Computed values

crystal; space group; system; functional; remark; result; observed
VTi2CN2; P-3m1; -; PET-OMat-S (machine-learned potential); -; "stiffness matrix element C44 190.9 GPa; Poisson's ratio from the Hill-averaged bulk and shear moduli 0.230; polycrystalline longitudinal elastic wave velocity vl 9.681 km s⁻¹; aggregate shear-wave velocity VS 5.734 km s⁻¹; Debye temperature (elastic) 892.9 K"; -
NbBiP2I2; P2/m; -; LDA; -; DOS near EF (about ±0.2 eV) 0.471 states/eV per atom; -
CaF2-type CoSi2; -; (001) in-plane biaxial strain of +3%; SevenNet-0 (machine-learned potential); -; "E(ε) − E(0) 3.949 meV atom⁻¹; mean in-plane normal stress in the tension-positive convention 2.356 GPa"; -
ordered CsPbBr1.5I1.5; Cmmm; (010) in-plane biaxial strain of +1.5%; PBE0@PBE; -; theoretical lowest direct band-gap energy E_dir 2.664 eV; CsPbBr1.5I1.5 (alloy, Pnma): band gap 2.17 eV (film, 295 K, optical absorption)
BaPbZr2O6; P4/mmm; +1% biaxial strain in the (001) plane; PBE; doubtful; harmonic mean of the directional hole effective masses 1.591 m_0; -
NiRuGe4; R-3m; -; PET-OMat-S (machine-learned potential); -; "Voigt–Reuss–Hill shear modulus 22.46 GPa; Young's modulus E in the Hill approximation 63.45 GPa; stiffness matrix element C11 146.3 GPa; stiffness matrix element C12 113.4 GPa; stiffness matrix element C13 97.97 GPa; stiffness matrix element C33 173.3 GPa"; -
ReTe2; Pa-3; -; LDA; doubtful: it includes the strain energy of another functional's geometry; total energy per atom referenced to the 2H (trigonal prismatic) polymorph -3.50 meV atom⁻¹; -
HgCd5S6; P3m1; -; r²SCAN; -; "length of lattice vector a 4.174 Å; unit cell dimension c 20.35 Å; crystallographic density Dx 5.164 g/cm3; nearest-neighbor distance averaged over all atoms 2.550 Å"; -
Ni9PtFe2; P4/mmm; -; revTPSS; -; theoretical E_gap 0.00 eV; -
SnGeTe2; R-3m; -0.8% biaxial strain in the (0001) plane; r²SCAN; -; "E(ε) − E(0) 1.079 meV atom⁻¹; mean in-plane normal stress in the tension-positive convention -0.698 GPa"; -
In2CdGeO6; P-6m2; in the unit cell of CuIn2GeO6; r²SCAN; -; "nearest-neighbor distance averaged over all atoms 1.942 Å; Cd-site bond length averaged over the 5 nearest neighbours 2.087 Å"; -
SnTiPbSrO6; Pmm2; -; LDA; doubtful; conduction-band effective mass 1.57 m_0; -
TlAgZrMg; F-43m; -; PET-OMat-S (machine-learned potential); -; minimum optical phonon frequency ω_min at the Γ point (imaginary modes negative) 86.18 cm⁻¹; -
ordered Hf0.5Zr0.5C; R-3m; (0001) in-plane biaxial strain of +1%; r²SCAN; -; DOS near EF (about ±0.2 eV) 0.125 states/eV per atom; -
wurtzite AlN; P6_3mc; [0001] axis strained uniaxially by +1%; PBEsol; -; "length of lattice vector a 3.107 Å; unit cell dimension c 5.033 Å; crystallographic density Dx 3.234 g/cm3; nearest-neighbor distance averaged over all atoms 1.893 Å; shortest Al–neighbor distance in the first coordination shell 1.893 Å; largest Al–ligand distance in the first coordination shell 1.911 Å"; "unstrained AlN (2H, P63mc): density 3.26 g/cm³; unstrained AlN (P63mc): a = 3.11, c = 4.982 Å (fully relaxed)"
ordered Sn0.25Si0.75O2; C2/m; (010) in-plane biaxial strain of -1%; PBEsol+D3(BJ); -; theoretical E_gap 3.45 eV; -
In2GaSe3; C2/m; -1.5% biaxial strain in the (001) plane; LDA; -; cell volume per atom 24.4 Å³ per atom; -
CdZn3S4; P3m1; +1.2% uniaxial strain along [1-100]; PET-OMat-S (machine-learned potential); -; "E(ε) − E(0) 0.733 meV atom⁻¹; uniaxial stress (+ tensile, − compressive) 0.900 GPa"; -
A-type Gd2O3; -; (0001) in-plane biaxial strain of +0.5%; PBEsol; -; perpendicular strain ε⊥ along the (0001) normal -0.610 %; -
InAlN2; Pna21; -; MACE-MPA-0 (machine-learned potential); -; relative total energy (P3m1 phase taken as zero) -100.4 meV atom⁻¹; -
Nb; Fm-3m; -; PBEsol; -; cell volume per atom 18.1 Å³ per atom; Nb (Im-3m): volume 18.56 Å³/atom (diffraction)
Nb3HfO8; Cmmm; [100] axis strained uniaxially by +1.6%; PBE; -; theoretical E_gap 0.00 eV; -
V3Hf2N5; R-3m; (0001) in-plane biaxial strain of +0.8%; PBEsol; -; perpendicular strain ε⊥ along the (0001) normal -0.742 %; -
HfSnO4; I41/a; at 12 GPa; r²SCAN; -; theoretical E_gap 4.17 eV; -